DFT results

According to r2SCAN0, CaNb2O6 (Pbcn) (on the r2SCAN structure) has a calculated minimum direct band gap of 6.50 eV.

According to r2SCAN+rVV10, C14 TiCr₂ has a C33 of 314 GPa, a C44 of 59.5 GPa and a C66 of 94.1 GPa.

According to CAM-B3LYP, rhombohedral Bi₂Te₃ (on the r2SCAN+rVV10 structure) has a calculated bandgap of 2.9 eV. When it is measured, the band gap is 0.15 eV (300 K).

At the r2SCAN+D4 level, 3C-Ag shows a lattice parameter a of 4.084 angstrom. In the lab, it shows a = 4.085 Å (fcc).

According to r2SCAN0, FeI₂ (P-3m1, trigonal) has a spin magnetic moment μS on the iron atom of 3.70 μB. As measured, it has an ordered moment of 3.7 μB (for Fe).

At the optB86b-vdW level, CaAlSiN₃ (Cc, monoclinic) shows a heat of formation of -1.5 eV atom⁻¹.

According to AM05, AlBr₃ (P2₁/c, monoclinic) (remark: it relaxed far from the starting structure) has a calculated bandgap of 4.9 eV.

At the LAK level, BaIn₂O₄ (P2₁/c, monoclinic) shows a heat of formation of -2.2 eV atom⁻¹.

At the SCAN level, Ca₃Cr₂Si₃O₁₂ (Ia-3d, cubic) shows a lattice parameter a of 11.976 angstrom. As measured, it has a = 11.999 Å (garnet, 299 K, X-ray diffraction).

According to optB86b-vdW, L21 Ni₂VSn has a heat of formation of -0.1 eV atom⁻¹.

According to revPBE+D3, wolframite-type MgMoO4 (P2/c) has a static dielectric constant κ of 15. Experiment gives MgMoO4 (C2/m) a static permittivity of 7 (polycrystal, microwave measurement).

At the vdW-DF2 level, LaSbS₂Br₂ (P2₁/c, monoclinic) shows a lattice parameter a of 8.997 angstrom, a b-axis length of 9.590 angstrom, a cell parameter along the c axis of 18.171 angstrom and an angle between the a and c axes of 104.08 °.

According to r2SCAN+U, szomolnokite (FeSO₄·H₂O) (C2/c, monoclinic) has a bulk modulus of 52 GPa. As measured, FeSO4·H2O (C2/c) has a bulk modulus of 45.2 GPa (high-pressure XRD).

At the DFT-PBE level, full-Heusler Ni₂HfSn (Fm-3m, cubic) shows a heat of formation of -0.5 eV atom⁻¹.

According to HISS, Cd4As2Br3 (Pa-3) (on the r2SCAN+rVV10 structure) has a calculated bandgap of 2.2 eV.

At the revTPSS level, Na₂In₂SiS₆ (Cc, monoclinic) shows a mean atomic volume of 26 Å³ per atom. When Na2In2SiS6 (Cc) is measured, the volume is 24.43 Å³/atom (293 K, diffraction).

According to DFT-r2SCAN, geikielite (MgTiO₃) has a lattice parameter a of 5.062 angstrom and a cell parameter along the c axis of 13.903 angstrom. In the lab, MgTiO3 (R-3) shows a = 5.056, c = 13.902 Å (geikielite, powder, 298 K, average of database entries).

At the HSEsol level, Mn₃B₄ (Immm, orthorhombic) shows a heat of formation of -0.2 eV atom⁻¹. When it is measured, the formation enthalpy is -236.4 kJ/mol, or -0.35 eV/atom (orthorhombic, 298 K).

At the r2SCAN+D4 level, Heusler Rh2CuSn (Fm-3m) shows a mean atomic volume of 14 Å³ per atom. In experiments on Rh2CuSn (Fm-3m), the volume is 14.51 Å³/atom (diffraction).

At the AM05 level, alpha-Zn3P2 (P42/nmc) shows a heat of formation of -0.2 eV atom⁻¹. Experiment gives it a formation enthalpy of -159 kJ/mol, or -0.3296 eV/atom (tetragonal, 298 K).

According to PBE+D3, Bi₄Si₃O₁₂ (I-43d, cubic) (remark: of the electrons alone, at long wavelengths) has a refraction index of 2.07 and a double refraction of 0.000. Experimentally, Bi4Si3O12 (I-43d) has a refractive index of 2.05 (eulytine, at 589 nm).

According to B3LYP, NiWO₄ (P2/c, monoclinic) (on the r2SCAN+U structure) has a calculated bandgap of 4.0 eV. In the lab, NiWO4 (P2/c) shows an optical gap of 3.0 eV (from a Tauc plot that assumes an indirect gap, at room temperature, by optical absorption, on a platelet of compacted powder).

At the rVV10 level, L12 FeNi₃ (Pm-3m, cubic) shows a bulk modulus of 195 GPa.

According to PET-OMATPES (a learned potential that was trained on r2SCAN), at its own relaxed structure and not DFT's, hexagonal LaBr₃ has a mean atomic volume of 32 Å³ per atom. When it is measured, the volume is 30.98 Å³/atom (diffraction).